Within r2SCAN, Lu replacing Sc (site 1 of 2) in Sc4In3N7 [R3] (25% Lu doping) is found to have a computed widest DOS gap near the Fermi level EF of 2.213 eV and a computed E_LUMO − E_HOMO of 2.213 eV.
Within HSE06, Si substituting for O in Li2O [Fm-3m] (1 in 16) (remark: doubtful) is found to have a computed widest DOS gap near the Fermi level EF of 2.084 eV. When undoped Li2O (Fm-3m) is measured, the optical gap is 6.6 eV (optical absorption).
ordered Mg0.5Zn0.5Ga2O4 [R3m] was studied in evGW0@r2SCAN, where its computed widest DOS gap near the Fermi level EF equals 4.726 eV and its computed E_LUMO − E_HOMO equals 4.726 eV. Experiment gives Mg0.5Zn0.5Ga2O4 (alloy, spinel, Fd-3m) a band gap of 4.75 eV (single crystal).
P replacing Bi (5-fold site) in BiAt [C2/m] (1 of 12 replaced) was studied in HSE06+D3(BJ), where its computed widest DOS gap near the Fermi level EF equals 0.787 eV and its computed E_LUMO − E_HOMO equals 0.787 eV.
Within r2SCAN+D3(BJ), α-silicon nitride is found to have a computed widest DOS gap near the Fermi level EF of 5.356 eV and a computed E_LUMO − E_HOMO of 5.356 eV. Experimentally, it has an optical gap of 5.6 eV (powder, diffuse reflectance edge).
A neutral Rb interstitial in Rb2PtBr2I4 [I4/mmm] (36 atoms/cell) was studied in SG4, where its computed widest DOS gap near the Fermi level EF equals 0.318 eV and its computed E_LUMO − E_HOMO equals 0.000 eV.
Within HSE06+D3(BJ), neutral antisite S on the Se sublattice (site 3 of 4) in ordered In0.625Ga0.375Se0.5S0.5 [P1] (32 atoms/cell) is found to have a computed widest DOS gap near the Fermi level EF of 1.636 eV and a computed E_LUMO − E_HOMO of 1.636 eV.
Ta replacing La in m-lanthanum niobate (1 of 4 replaced) was studied in HSE06, where its computed widest DOS gap near the Fermi level EF equals 3.064 eV, its computed E_LUMO − E_HOMO equals 1.012 eV, its total spin moment ms of the cell equals 2 μ_B and its largest local spin magnetic moment μ_spin equals 0.541 μ_B. In experiments on LaNbO4 (C2/c), the optical gap is 4.35 eV (from a fit that allows for excitons, at an unstated temperature, by diffuse reflectance, on a powder).
Within r2SCAN+D3(BJ), S replacing P in Rb2K2HgP2 [R-3m] (1 of 8 replaced) is found to have a computed widest DOS gap near the Fermi level EF of 0.965 eV and a computed E_LUMO − E_HOMO of 0.000 eV.
Within HSE06, C replacing O (site 4 of 5) in triclinic CaGe2O5 (5% C doping) is found to have a computed widest DOS gap near the Fermi level EF of 3.479 eV, a computed E_LUMO − E_HOMO of 3.479 eV and a total spin moment ms of the cell of 2 μ_B.
Sb replacing Se (site 6 of 6) in ordered Mg0.5Zn0.5Se [P3m1] (5.56% Sb doping) was studied in HSEsol, where its computed widest DOS gap near the Fermi level EF equals 1.198 eV, its computed E_LUMO − E_HOMO equals 0.000 eV, its total spin moment ms of the cell equals 1 μ_B and its largest local spin magnetic moment μ_spin equals 0.315 μ_B.
Within LAK, In replacing Ge in germanium disulfide (GeS2) [I-42d] (1 of 16 replaced) is found to have a computed widest DOS gap near the Fermi level EF of 3.136 eV and a computed E_LUMO − E_HOMO of 0.000 eV. In experiments on undoped GeS2 (amorphous), the optical gap is 3.2 eV (298 K, approximate).
Within BLYP, a neutral Zn vacancy (site 1 of 2) in Mg3Cd2Zn2O7 [Cm] (42-atom cell) is found to have a computed widest DOS gap near the Fermi level EF of 1.106 eV and a computed E_LUMO − E_HOMO of 0.000 eV.
tantalum pentoxide (Ta2O5) [Pbam] was studied in PBEsol, where its computed widest DOS gap near the Fermi level EF equals 2.941 eV and its computed E_LUMO − E_HOMO equals 2.941 eV. Experiment gives Ta2O5 (phase not stated) a band gap of 4.0 eV (n-type).
Within HISS, a neutral O vacancy (next to 1 Al, 1 Ga and 2 Mg) in ordered MgGa1.5Al0.5O4 [C2/m] (28 atoms/cell) is found to have a computed widest DOS gap near the Fermi level EF of 3.544 eV and a computed E_LUMO − E_HOMO of 3.544 eV.
Within HSE06, La3CrAlS7 [P63] (remark: doubtful) is found to have a computed widest DOS gap near the Fermi level EF of 1.809 eV.
ordered In0.875Ga0.125P0.75Sb0.25 [Cm] was studied in DD-r2SCANH, where its computed widest DOS gap near the Fermi level EF equals 1.024 eV and its computed E_LUMO − E_HOMO equals 1.024 eV.
Within PBEsol+D3, a neutral Se vacancy (site 4 of 5) in ordered Cd0.4Zn0.6Se [R3m] (40 atoms/cell) is found to have a computed widest DOS gap near the Fermi level EF of 1.086 eV and a computed E_LUMO − E_HOMO of 1.086 eV.
I substituting for Te (site 2 of 2) in Zn5STe4 [Cm] (1 in 12) was studied in WC, where its computed widest DOS gap near the Fermi level EF equals 1.135 eV and its computed E_LUMO − E_HOMO equals 0.000 eV.
fischesserite Ag3AuSe2 was studied in HSE06, where its computed widest DOS gap near the Fermi level EF equals 0.908 eV and its computed E_LUMO − E_HOMO equals 0.908 eV. In the lab, it shows a band gap of 0.9 eV (powder, diffuse reflectance).
A neutral N vacancy (site 2 of 3) in CsNiC3N3S3 [P21/c] (44 atoms/cell) was studied in r2SCAN+rVV10, where its computed widest DOS gap near the Fermi level EF equals 0.364 eV and its computed E_LUMO − E_HOMO equals 0.364 eV.
Within HLE17, magnesium pyrosulfate (MgS2O7) [P-1] is found to have a computed widest DOS gap near the Fermi level EF of 6.555 eV and a computed E_LUMO − E_HOMO of 6.555 eV.
Within HSE06+D3(BJ), Bi replacing Se (site 3 of 4) in ordered In0.75Ga0.25Se [R3m] (1 of 16 replaced) is found to have a computed widest DOS gap near the Fermi level EF of 0.659 eV and a computed E_LUMO − E_HOMO of 0.000 eV.
A neutral Al vacancy (site 2 of 2) in InAl2N3 [R3] (24 atoms/cell) was studied in DD-PBE0 (remark: doubtful), where its computed widest DOS gap near the Fermi level EF equals 0.969 eV.